DFT results

- CmOI (P4/nmm): r²SCAN+rVV10 calculated lowest direct bandgap 3.53 eV
- Ni3SnO5 (P21/c): r²SCAN+U+rVV10 formation energy from the elements -1.44 eV/atom
- hexagonal MnPtGa (P6$_{3}$/mmc): DFT (r2SCAN) incompressibility 150 GPa
- Sc2Au3P4 (P1): r²SCAN+rVV10 density ρ 7.73 g/cm³, signed distance to the hull of all other phases (positive above) 91 meV per atom, crystal binding energy relative to isolated atoms 4.51 eV/atom, DOS at the Fermi level 0.13 per eV per atom
- AgFeO(SeO$_{3}$) (P-1): r²SCAN+U+rVV10 maximum magnetic moment on an individual atom 3.92 Bohr magnetons, saturation magnetization 0.00 T
- AgZrO$_{3}$ (silver zirconium oxide) (P2$_{1}$): DFT (r2SCAN) signed distance to the hull of all other phases (positive above) 31 meV per atom
- KBaNbMoO$_{6}$ (I4$_{1}$22): DFT (r2SCAN) total magnetic moment per atom 0.00 μB/atom
- V$_{2}$O$_{5}$ (vanadium pentoxide) (Imm2): DFT (r2SCAN) average volume per atom 12.8 Å3/atom [experimental value: V2O5 (Pmmn): volume = 12.80 Å³/atom (292 K, diffraction)]
- SnMoO$_{3}$ (tin molybdenum oxide) (P2$_{1}$/c): r²SCAN+rVV10 total magnetic moment per atom 0.00 μB/atom
- GaHf$_{3}$N$_{5}$ (gallium hafnium nitride) (C2/m): DFT (r2SCAN) total magnetic moment per atom 0.00 μB/atom
- CoO2 (I-42d): r²SCAN+U incompressibility 8 GPa
- Fe$_{5}$BeB$_{2}$ (iron beryllium boride) (I4/mcm): DFT (r2SCAN) shear modulus 144 GPa, tensile modulus 349 GPa
- intermetallic VCr$_{3}$Mn (Cmmm), (511) facet: DFT (r2SCAN) surface energy σ 2.55 J/m2
- Na$_{3}$LaOs$_{2}$Si$_{2}$O$_{12}$ (C2): hybrid DFT (HSE06) formation energy from the elements -2.02 eV/atom
- Mn2TaO6 (P42nm): DFT (r2SCAN) spin polarisation of the current along its most favourable direction 0.00 %, maximal altermagnetic spin-splitting energy 0.00 eV, mean altermagnetic band splitting 0.000 eV, energy of the lowest non-altermagnetic order relative to the lowest altermagnetic order -22.1 meV per magnetic atom
- Al$_{2}$MoO$_{6}$ (aluminum molybdenum oxide) (P2$_{1}$/c): r²SCAN+rVV10 formation energy from the elements -2.79 eV/atom
- CaFe4V2O12 (R3m): r²SCAN+U formation energy from the elements -2.12 eV/atom
- TlFeO(CO3) (P2/c): r²SCAN+U calculated lowest direct bandgap 1.01 eV
- Mn$_{5}$SiB$_{2}$ (I4/mcm): DFT (r2SCAN) density ρ 6.64 g/cm³, signed distance to the hull of all other phases (positive above) 28 meV per atom, crystal binding energy relative to isolated atoms 4.50 eV/atom, DOS at the Fermi level 0.52 per eV per atom
- SmBe$_{2}$ScS$_{5}$ (samarium beryllium scandium sulfide) (C222$_{1}$): r²SCAN+rVV10 (remark: 4f moments left out) total magnetic moment per atom 0.00 μB/atom
- TaV$_{2}$C$_{2}$ (tantalum vanadium carbide) (P2$_{1}$/m): DFT (r2SCAN) density ρ 9.14 g/cm³, crystal binding energy relative to isolated atoms 7.10 eV/atom, DOS at the Fermi level 0.524 per eV per atom
- SiO$_{2}$ (silica) (P6$_{2}$22), (11-20) facet, same facet, different termination: DFT (r2SCAN) (remark: may be polar) surface energy σ 2.97 J/m2 [experimental value: SiO2 (quartz, P3121): surface energy = 0.76 J/m² (single crystal, (11-20) face, 298 K, double cantilever cleavage)]
- MgTi5O10 (P21): PBEsol+DMFT at 600 K, paramagnetic largest DMFT instantaneous on-site magnetic moment (z component) 1.39 Bohr magnetons, maximum single-axis long-lived local moment of the paramagnetic phase from DMFT 0.95 Bohr magnetons, paramagnetic DFT+DMFT gap 1.0 eV
- CuMgAlTe3 (Cc): r²SCAN+rVV10 formation energy from the elements -0.58 eV/atom